First-principles data

At the MACE-MPA-0 (machine-learned potential) level, FePdNi (Imm2) shows a shear modulus (Hill average) of 67.96 GPa, a Young's modulus (Hill average) of 180.1 GPa, a Poisson's ratio (Hill average) of 0.325, a longitudinal speed of sound in a polycrystal of 5.288 km/s, a transverse speed of sound in a polycrystal of 2.691 km/s and an elastic Debye temperature of 381.5 K.

At the GGA-PBEsol level, Va_Y (q = 0) (site 2 of 2) in AlN3ScY (P1) (supercell size: 24 atoms, reference: pure elements) (remark: doubtful: it relaxed to a cell whose proportions differ from the given one's by over 8%) shows a formation energy of 8.3 eV.

According to vdW-DF2, a freestanding sheet of MoNb2S8W (Cm) (thickness of 2 layers) has a work function of 6.3 eV.

According to B3LYP+D3(BJ), InN5Sc4(100) surface (C2/m) (thickness t = 18.4 Å) has an ionization potential of 3.8 eV.

According to PW91, CuPt-type AlInP2(11-20) surface (thickness t = 6.0 Å) has a calculated smallest direct gap of 0.587 eV. Experimentally, Al0.5In0.5P (alloy, F-43m) has a smallest direct gap of 2.69 eV (film, 5 K).

According to GGA-PBEsol, HfN8Si3Zr2 (P1) has a formation energy of -1.2 eV per atom.

At the optB88-vdW level, a freestanding sheet of P2S6Sn (R3) (1L nanosheet) shows an electron affinity of 4.9 eV.

At the PBE+D3 level, a (110)-oriented surface of copper monoselenide (CuSe) (F-43m) (thickness t = 7.6 Å) shows a work function of 5.5 eV.

At the GGA-PBEsol level, PbSnSe2 (R-3m) shows a lattice constant a of 4.259 Å and a lattice constant c of 20.89 Å.

At the MACE-MPA-0+D3(BJ) (machine-learned potential) level, a (010)-oriented surface of lanthanum tantalate (LaTaO4) (C2/c) (thickness t = 11.4 Å) shows a surface energy of 1.4 J/m².

According to PET-OMAD-S (machine-learned potential), TaW(010) surface (Cmmm) (thickness t = 11.5 Å) has a surface energy of 3.0 J/m².

At the GGA-PBE level, the (100) surface of TiCoSi (Pnma) (9.2 Å film) shows a density of states within about 0.2 eV of the Fermi level of 0.832 states/eV per atom.